Within PET-OMat-S (machine-learned potential), a P substitutional on Si (site 2 of 3) in rhombohedral GeSi$_5$C$_5$Sn [R3, rhombohedral] (1 out of 10) is found to have a substitution energy of 0.87 eV.
orthorhombic ZrNb$_2$(010) surface [Fmmm, orthorhombic] (4.9 Å thin film) was studied in revPBE (remark: doubtful: it includes the strain energy of another functional's geometry), where its surface energy equals 1.78 J/m².
A (101)-oriented film of BaMn$_2$P$_2$ (ca. 7 Å thick) was studied in PBEsol, where its work function equals 3.96 eV.
The (11-20) surface of CdZn4S4Te [R3m] (4.0 Å film) was studied in PBE, where its surface energy equals 0.19 J/m².
Within PBEsol, orthorhombic sodium nitrite(010) surface [Imm2, orthorhombic] (13.7 Å thin film) is found to have an electron affinity of 4.34 eV.
A neutral S monovacancy (site 3 of 4) in trigonal HfSnS$_4$ [P3m1, trigonal] (24-atom cell, chemical potentials of the pure elements) was studied in rev-vdW-DF2, where its formation energy equals 4.26 eV.
Within PBE, GeHf2SnSi2N8 [Pm] is found to have an energy of mixing from GeSn3Si2N8 and GeHf3Si2N8 in the Pm structure of -4.394 meV/atom.
Within vdW-DF-C09, substitutional B (site 2 of 2) in R8 germanium (1 out of 32) is found to have a density of states within about 0.4 eV of the Fermi level of 0.128 states/eV per atom.
A neutral Te monovacancy in rhombohedral ordered ZnSe$_{0.5}$Te$_{0.5}$ [R3m, rhombohedral] (periodic cell with 28 atoms) was studied in PBEsol, where its mean outward shift of the defect site's first shell of neighbours equals -0.391 Å and its largest shift of a host atom equals 0.759 Å.
Within LDA, the (10-10) surface of VMoN2 [P63/mmc] (12.1 Å film) (remark: doubtful: it includes the strain energy of another functional's geometry) is found to have a surface energy of 3.12 J/m².
Within r2SCAN, a Zn substitutional on Ga (site 1 of 2) in trigonal InGa$_2$P$_3$ [P3m1, trigonal] (1 out of 8) is found to have a substitution energy of 0.94 eV.
rhombohedral ordered AlP$_{0.2}$As$_{0.8}$(11-20) surface [R3m, rhombohedral] (6.0 Å thin film) was studied in PBEsol, where its ionization potential equals 5.27 eV.
Within PBE, the (001) surface of rock-salt NaBr [Fm-3m] (15.1 Å film) is found to have a mean distance to the nearest neighbour of 2.982 Å, a distance between the film's outermost nuclei of 12.18 Å and a shortest distance between two atoms of 2.939 Å.
The (0001) surface of Co3Ru [P63/mmc] (6.0 Å film) was studied in PBEsol, where its mean distance to the nearest neighbour equals 2.427 Å, its distance between the film's outermost nuclei equals 3.922 Å and its shortest distance between two atoms equals 2.418 Å.
Within PBE, a neutral N-on-Ge antisite defect in hexagonal ordered Ge$_{1.5}$Si$_{1.5}$N$_4$ [P-6, hexagonal] (periodic cell with 28 atoms) is found to have a net spin moment of the cell of 1 μB and a largest spin moment on one atom of 0.278 μB.
A two-dimensional structure of rhombohedral MoSTe [R3m, rhombohedral] (N = 2 layers) was studied in PBE+D3(BJ) (remark: doubtful), where its ionization potential equals 5.84 eV.
orthorhombic tridymite (silica) [C222$_1$, orthorhombic] was studied in MACE-MPA-0+D3(BJ) (machine-learned potential), where its volume equals 14.8 Å³ per atom. In the lab, it shows a volume of 15.08 Å³/atom (diffraction).
hexagonal KHgAs(11-20) surface [P6$_3$/mmc, hexagonal] (9.0 Å thin film) was studied in PBE+D3 (remark: doubtful: it includes the strain energy of another functional's geometry), where its surface energy equals 0.47 J/m².
Within PBEsol, tetragonal ZnTi$_4$As$_4$Se(001) surface [I4/mmm, tetragonal] (7.6 Å thin film) is found to have a surface energy of 0.75 J/m².
γ-copper(I) bromide was studied in PBEsol, where its lattice constant a equals 5.589 Å, its density equals 5.458 g/cm³, its mean distance to the nearest neighbour equals 2.420 Å and its mean distance from Br to its 4 nearest neighbours equals 2.420 Å. Measurements on it find a = 5.69 Å (γ, 298 K) and a density of 5.26 g/cm³ (sphalerite, shock-synthesized, metastable contracted cell).
Within PBEsol, a neutral vacancy on the Ga sublattice (site 2 of 2) in monoclinic InAlGa₂O₆ [No. 8] (30-atom cell, from the pure elements) is found to have a formation energy of 9.10 eV.
Neutral H at an interstitial site in rhombohedral germanium monosulfide [R3m, rhombohedral] (periodic cell with 32 atoms) was studied in PBEsol, where its theoretical gap between filled and empty levels equals 0.000 eV.
FeB-type hafnium monosilicide(100) surface (6.8 Å thin film) was studied in PBEsol, where its work function equals 2.93 eV.
beta-BaZn$_2$P$_2$(100) surface (7.9 Å thin film) was studied in PBEsol, where its ionization potential equals 3.78 eV. Measurements on BaZn2P2 (I4/mmm) find an ionisation energy of 4.9 eV (powder, photoelectron yield spectroscopy).
Within PBE+D3(BJ), a sheet of NbMoS4 [Cm] (3 layers) is found to have a density of states within about 0.2 eV of the Fermi level of 0.496 states/eV per atom.
Within EAM (force field), hcp silver(0001) surface (14.4 Å thin film) is found to have a surface energy of 0.62 J/m². As measured, Ag (Fm-3m) has a mean surface energy of 1.13 J/m².
Within PBE, a N substitutional on O in rhombohedral sodium niobate [R3c, rhombohedral] (1 out of 18) is found to have a lattice constant a of 5.560 Å, a lattice constant c of 13.94 Å, a mean distance from the doped site to its nearest neighbour of 1.965 Å and a change in volume per atom of 0.824 %.
Within PBE+D3, a Se substitutional on Cl (site 2 of 4) in triclinic SbI$_3$Cl$_8$ [P-1, triclinic] (1 out of 24) (remark: doubtful: it includes the strain energy of another functional's geometry) is found to have a substitution energy of 1.27 eV.
Pb substituting for Sb in NaSb3F10 [P63] (1 in 6) was studied in PBE, where its lattice constant c equals 7.910 Å, its mean distance from the doped site to its 3 nearest neighbours equals 2.357 Å and its change in volume per atom equals -0.178 %.
Within PBE+D3(BJ), a sheet of WMoS2Se2 [Pm] (3 layers) is found to have an ionization potential of 5.03 eV.
tetragonal Sr$_2$TiPbO$_6$ [P4mm, tetragonal] was studied in SevenNet-0 (machine-learned potential), where its bulk modulus equals 82 GPa.
Within PBEsol, trigonal BeCdHgSe$_3$(11-20) surface [P3m1, trigonal] (6.1 Å thin film) is found to have an electron affinity of 4.23 eV.